First-principles data

ScNbN2 [P63/mmc]
functional: HSE06 hybrid DFT
calculated energy band gap: 0.42 eV

Fe6RuIr [P-6m2], 1 + 1 superlattice
functional: DFT-LDA
calculated energy band gap: 0.00 eV

LiPdAu [P-4m2], 2 + 2 superlattice
functional: BLYP
calculated energy band gap: 0.00 eV

CaCoAuSiGe [Imm2], 1 + 1 superlattice
functional: HSE06 hybrid DFT
calculated energy band gap: 0.00 eV

HfNbCr4 [F-43m]
functional: HSE06 hybrid DFT
calculated energy band gap: 0.00 eV

MgCdScN [P2/m], 1 + 1 superlattice
functional: HISS+SOC
calculated energy band gap: 0.00 eV

BaSiGe [P2/m], 1 + 1 superlattice
functional: MS2
calculated energy band gap: 0.00 eV

HfNb2 [Cmcm]
functional: HSE06 hybrid DFT
calculated energy band gap: 0.00 eV

MnPd2Ge [Cmcm]
functional: DFT (PBEsol)
calculated energy band gap: 0.00 eV

Ba3SrCa4Sn2Si2 [Pm], 1 + 1 superlattice
functional: HSE06 hybrid DFT
calculated energy band gap: 0.70 eV

Co2Cu3Pd3 [Pmmm], 1 + 1 superlattice
functional: r2SCAN meta-GGA
calculated energy band gap: 0.00 eV

SbRh3 [Pm-3m]
functional: HISS
calculated energy band gap: 0.00 eV

HfTiPd6 [P4/mmm], 1 + 1 superlattice
functional: HSEsol
calculated energy band gap: 0.00 eV

SnGeSe4 [P2221], 2 + 2 superlattice
functional: evGW@r²SCAN
calculated energy band gap: 2.92 eV

SrCoPdGa [Pmm2], 1 + 1 superlattice
functional: rMS-RPBEl
calculated energy band gap: 0.00 eV

CaZnP [C2/m]
functional: DFT (PBEsol)
calculated energy band gap: 0.70 eV

GaInO2 [R-3m]
functional: mBEEF
calculated energy band gap: 0.00 eV

Al2NbVO8 [Pmma], 2 + 2 superlattice
functional: HSE06 hybrid DFT
calculated energy band gap: 4.63 eV

ZnCN2 [R-3m]
functional: LC-ωPBE
calculated energy band gap: 8.51 eV
expt.: ZnCN2 (I-42d): band gap = 4.32 eV (indirect gap)

Ba2Pt2InSnGe4 [P4mm], 1 + 1 superlattice
functional: DFT-LDA
calculated energy band gap: 0.00 eV

CdTiAl2 [P4/mmm]
functional: HSE06 hybrid DFT
calculated energy band gap: 0.00 eV

GeP, freestanding sheet, two layers, parallel, P over a deeper P
functional: r²SCAN+D3(BJ)
calculated energy band gap: 0.85 eV

MnCo2Sn [Fm-3m]
functional: HSE06 hybrid DFT
calculated energy band gap: 0.00 eV

TaNbS4 [P3m1], 4 + 4 superlattice
functional: MGGAC
calculated energy band gap: 0.00 eV